| Formula | Symmetry | System | observed | Method | Theoretical smallest direct gap [eV] |
|---|---|---|---|---|---|
| Sr2SSe | P4/mmm | - | - | WC | 2.236 |
| Ca₄Bi₆O₁₃ (calcium bismuth oxide) | Amm2, orthorhombic | at 20 GPa | Ca4Bi6O13 (Amm2) at ambient pressure: band gap = 2.82 eV (powder, diffuse reflectance) | HSE06 hybrid DFT | 2.648 |